According to PBEsol, cubic Mg2SiS4 (Fd-3m, no. 227) (remark: without LO-TO splitting) has a highest Γ-point phonon frequency of 466 cm^-1.
When YPtSb (F-43m) is measured, the band gap is 0.16 eV (high-temperature resistivity). At the LDA level, half-Heusler yttrium platinum antimonide shows a computed lowest direct bandgap of 0.502 eV.
In the lab, BN (F-43m) shows a band gap of 6.1 eV (cubic, single crystal, indirect, absorption onset, reflectance and transmittance). At the HSEsol level, c-boron nitride shows a computed Eg of 5.70 eV.
At the PBEsol level, tetragonal TiRu2Al (P4/mmm, no. 123) shows a near-Fermi-level density of states (DOS, window half-width ≈ 0.2 eV) of 0.596 states/eV per atom, an average Fermi velocity of 4.222 10⁵ m/s, an isotropically averaged Drude plasma energy of 5.276 eV, a bare in-plane plasma frequency ωp,ab of 4.726 eV, a c-axis Drude plasma frequency of 6.233 eV and a direction-averaged ρλ of 9.469 10⁻¹⁶ Ω m².
According to LDA, Na2In2SeS3 (Cm) (remark: doubtful) has an electron effective mass m* of 0.37 mₑ.
At the PBEsol level, tetragonal WIr2Ti (P4/mmm, no. 123) shows a C13 of 213.3 GPa, a C33 of 456.8 GPa, a C44 of 131.7 GPa, an isotropically averaged Drude plasma energy of 6.546 eV, a bare in-plane plasma frequency ωp,ab of 6.721 eV and a c-axis Drude plasma frequency of 6.182 eV.
At the PBE0@PBE level, B2PSb (R3m) (+3% uniaxial strain along [0001]) shows a computed Eg of 1.37 eV.
According to r2SCAN, rhombohedral Sr3Ga3SiGe2H3 (R3, no. 146) (remark: doubtful: it includes the strain energy of another functional's geometry) has a formation enthalpy of -0.54 eV/atom.
As measured, W (Im-3m) has a plasma energy of 7 eV (infrared surface-wave interferometry). As measured, W (Im-3m) has a product of resistivity and mean free path of 10.1 10⁻¹⁶ Ω m² (film, by Fuchs' model, Fuchs-Sondheimer fit of resistivity against thickness). According to PBEsol, tungsten (W) has a near-Fermi-level density of states (DOS, window half-width ≈ 0.4 eV) of 0.470 states/eV per atom, an isotropically averaged Drude plasma energy of 7.830 eV and a direction-averaged ρλ of 7.878 10⁻¹⁶ Ω m².
According to PBEsol, tetragonal InAl2NAs2 (I-4m2, no. 119) (-1% biaxial strain in the (001) plane) has a V/N of 18.9 Å³/atom.
According to PBE, cubic AgMo3 (Pm-3m, no. 221) (on the lattice of AgAl3) has a near-Fermi-level density of states (DOS, window half-width ≈ 0.2 eV) of 0.653 states/eV per atom and an average Fermi velocity of 5.922 10⁵ m/s.
At the vdW-DF-C09 level, cubic HfPtSi (F-43m, no. 216) (remark: without LO-TO splitting) shows a highest Γ-point phonon frequency of 273 cm^-1.
At the PBEsol level, tetragonal ordered AlAs0.5Sb0.5 (P-4m2, no. 115) (-2% biaxial strain in the (001) plane) shows a perpendicular strain ε⊥ along the (001) normal of 1.958 %.
At the r2SCAN+rVV10 level, CuAu-ordered GaAlN2 (P-4m2) (+1% biaxial strain in the (001) plane) shows a strain energy Es of 1.773 meV per atom and a mean in-plane stress (negative in compression) of 2.675 GPa.
At the LDA level, rocksalt strontium selenide (Fm-3m, no. 225) (+6.75% shear strain between [001] and [110]) shows a strain energy Es of 9.043 meV per atom and a σ_shear of 1.488 GPa.
Experiment gives unstrained ZnS (sphalerite, F-43m) a band gap of 3.6 eV (at Γ). At the r2SCAN level, zinc-blende ZnS (F-43m) (+1.2% biaxial strain in the (001) plane) shows a computed Eg of 2.61 eV.
At the PBEsol level, Al4SbAs3 (I-42m) (remark: without LO-TO splitting) shows a highest Γ-point phonon frequency of 368 cm^-1.
According to PET-OMAD-S (machine-learned potential), hexagonal cadmium telluride has a lowest zone-center optical phonon frequency (negative if imaginary) of 27.40 cm^-1.
According to PBEsol, cubic ScPb3Se4 (Pm-3m, no. 221) has a modulus of rigidity (Hill average) of 24.08 GPa, a Hill-averaged Young's modulus of 63.51 GPa, a Γ-point frequency of the computational cell's topmost phonon branch of 130.1 cm^-1, a polycrystalline Poisson's ratio ν (Hill average) of 0.319, a polycrystalline longitudinal sound velocity of 3.433 km s⁻¹ and a polycrystalline transverse sound velocity of 1.772 km s⁻¹.
Experiment gives SrTe (Fm-3m) a smallest direct gap of 3.6 eV (optical spectroscopy). According to PBE0, B1 strontium telluride has a computed Eg of 3.20 eV.
Measurements on unstrained LiI (rock salt, Fm-3m) find a band gap of 6.1 eV (mostly low-temperature values). According to PBE, LiI (Fm-3m) (+1.5% biaxial strain in the (001) plane) has a computed Eg of 4.31 eV.
At the r2SCAN level, tetragonal Na2HgO2 (I4/mmm, no. 139) (-4.5% biaxial strain in the (001) plane, other dimensions held) shows a strain energy Es of 25.32 meV per atom and a mean in-plane stress (negative in compression) of -6.434 GPa.
According to revTPSS, trigonal ordered Ga0.5Al0.5As (P3m1, no. 156) (+2.4% uniaxial strain along [0001]) has a V/N of 23.2 Å³/atom.
As measured, unstrained AuZn (Pm-3m) has a volume of 15.58 Å³/atom (diffraction). According to PBEsol, B2 AuZn (Pm-3m) (+1.6% biaxial strain in the (001) plane) has a V/N of 15.4 Å³/atom.
At the PBEsol level, tetragonal HfRuPtSi2 (I-4m2, no. 119) shows a V/N of 15.2 Å³/atom.
According to PET-OMat-S (machine-learned potential), cubic Ni3CdN (Pm-3m, no. 221) has a modulus of rigidity (Hill average) of 64.89 GPa, a Hill-averaged Young's modulus of 174.1 GPa, a C11 of 289.7 GPa, a C12 of 129.8 GPa, a C44 of 56.41 GPa and a polycrystalline Poisson's ratio ν (Hill average) of 0.342.
According to PBEsol, aluminum nitride (AlN) (+1.2% biaxial strain in the (0001) plane) has a perpendicular strain ε⊥ along the (0001) normal of -0.766 %.
Experimentally, NiAl (Pm-3m) has a C44 of 112.1 GPa (single crystal) and a Poisson's ratio of 0.318 (ultrasonic pulse-echo). According to RPBE, B2 nickel monoaluminide (Pm-3m, no. 221) has a C44 of 117.0 GPa, a polycrystalline Poisson's ratio ν (Hill average) of 0.301, a polycrystalline longitudinal sound velocity of 6.533 km s⁻¹, a polycrystalline transverse sound velocity of 3.486 km s⁻¹ and a Debye temperature from elastic constants of 501.3 K.
According to PBEsol, trigonal AuAg2Sn (P-3m1, no. 164) has a V/N of 18.8 Å³/atom.
According to r2SCAN, trigonal CaZn2Sb2 (P-3m1, no. 164) (-1.5% biaxial strain in the (0001) plane, other dimensions held) has a strain energy Es of 5.026 meV per atom and a mean in-plane stress (negative in compression) of -2.187 GPa.
In the lab, unstrained SrS (Fm-3m) shows a volume of 27.27 Å³/atom (diffraction). According to PBE+D3(BJ), B1 strontium sulfide (-0.75% biaxial strain in the (001) plane) has a V/N of 26.5 Å³/atom.
At the PBEsol level, cubic vanadium (V) (Im-3m, no. 229) shows a near-Fermi-level density of states (DOS, window half-width ≈ 0.4 eV) of 1.562 states/eV per atom.